First-principles data

Formula  Symmetry  Case  Theory  Remark  Result  lab value
Ge2TeSe  -  sheet  PET-OMat-S (machine-learned potential)  -  E_mix (reference: GeSe and GeTe sheets of the same type) 9.331 meV per atom  -
Ga2PAs  Pmc21  (110) surface, 10.3 Å film  PBE  -  surface energy γ 0.5 J m-2  -
fcc elemental silver  -  (001)-oriented surface, 10.1 Å thick layer  PBEsol  -  surface energy γ 1.1 J m-2  Ag (Fm-3m): mean surface energy = 1.13 J/m²
SiGe  P3m1  neutral Ge monovacancy (VGe), calculated in a cell of 36 atoms  PBEsol  doubtful: the moment doesn't fit the electron count, so bands are partly filled on this k-mesh  total spin magnetic moment of the cell 0.500 Bohr magnetons; maximum spin magnetic moment on a single atom 0.089 Bohr magnetons  -
ZrTiN  Cmmm  (010)-oriented surface, 11.5 Å thick layer  PBE  -  workfunction 3.3 eV  -
TiS  P-6m2  (11-20) surface, 9.7 Å film  PBEsol  -  workfunction 3.6 eV  -
GeSi₅N₈  R3̄m  neutral N monovacancy (VN) (next to 4 Si), calculated in a cell of 28 atoms  GFN1-xTB (tight binding)  -  calculated largest spacing between adjacent energy levels near the Fermi level 1.370 eV; calculated energy gap between occupied and unoccupied states 0.000 eV  -
fcc cobalt  -  (111)-oriented surface, 12.0 Å thick layer  PBEsol  -  surface energy γ 2.5 J m-2  Co (Fm-3m): mean surface energy = 1.95 J/m² (solid-vapour, near melting point)
CsCl-type HfCo  -  -  PBEsol  doubtful  magnetic moment per atom 0.4 Bohr magnetons per atom  -
SO₃ (sulphur trioxide)  R3̄c  -  LDA  -  average volume per atom 8 Å^3/atom  SO3 (Pna21): volume = 14.34 Å³/atom (diffraction)
Co₂NiSi₆  P3̄m1  (101̄0)-oriented surface, 9.8 Å thick layer  PBEsol  -  workfunction 5.0 eV  -
quartz-type germania  -  Al at the Ge position (AlGe), 16.7% Al doping  LDA  -  calculated largest spacing between adjacent energy levels near the Fermi level 2.922 eV; calculated energy gap between occupied and unoccupied states 0.000 eV  undoped GeO2 (hexagonal, quartz type, P3121): band gap = 6.6 eV